{"compound": "Cd3Zn2S3Se2", "space_group": "R3m", "method": "DFT-PBE", "remark": "doubtful: it includes the strain energy of another functional's geometry", "ΔEf [eV atom⁻¹]": -0.7}
{"compound": "ordered Sn0.5Si0.5C", "space_group": "R3m", "system": "substitutional Pb on the Si site (Pb_Si), 1/7 substitution", "method": "HSE06@PBE", "calculated largest spacing between adjacent energy levels near the Fermi level [eV]": 1.935, "calculated HOMO-LUMO gap [eV]": 1.935}
{"compound": "alpha-Ga2O3", "method": "r²SCAN+D3(BJ)", "effective mass of electrons [m₀]": 0.24, "observed": "Ga2O3 (alpha (corundum, rhombohedral), R-3c): electron mass = 0.316 m_e (film, along c, infrared ellipsometry)"}
{"compound": "NbW2Mo2", "space_group": "Fmmm", "system": "(0 1 0) surface plane, film 6.7 angstroms in thickness", "method": "DFT-PBE", "vacuum work function [eV]": 4.6}
{"compound": "Ag2In3", "system": "slab cut parallel to the (0001) plane, ~12 Å thick, outermost In replaced by Al", "method": "r²SCAN+rVV10", "vacuum work function [eV]": 4.4}
{"compound": "ordered Ga0.8Al0.2As", "space_group": "Imm2", "system": "(1 0 0) surface plane, film 6.0 angstroms in thickness", "method": "DFT-PBEsol", "CBM depth below vacuum [eV]": 4.9}
{"compound": "CdAl", "space_group": "R-3m", "method": "DFT-PBE", "DOS within ~0.2 eV of EF [states/eV per atom]": 0.353}
{"compound": "AlGaO3", "space_group": "Pm", "method": "DFT-PBE", "calculated energy band gap [eV]": 2.9, "observed": "AlGaO3 (alloy, R-3c): band gap = 6.45 eV (film, XPS energy-loss onset)"}
{"compound": "CsZrBr3", "space_group": "P63/mmc", "system": "(10-10) surface plane, film 13.8 angstroms in thickness", "method": "DFT-PBEsol", "vacuum work function [eV]": 2.7}
{"compound": "In2TeSe", "space_group": "R3m", "system": "sheet, 1 layer", "method": "PBE+D3(BJ)", "cleavage energy [J/m²]": 0.3}
{"compound": "MgInAlO4", "space_group": "R3m", "system": "substitutional Sn on the Al site (Sn_Al), 1/4 substitution", "method": "PET-OMat-S+D3(BJ) (machine-learned potential)", "energy of substitution [eV]": 5.0}
{"compound": "MgCoGeO4", "space_group": "Imma", "system": "neutral Ge monovacancy (V_Ge), 28-atom simulation cell", "method": "BLYP", "remark": "doubtful", "net μ_spin per cell [μB]": 0.000, "maximum spin magnetic moment on a single atom [μB]": 2.808}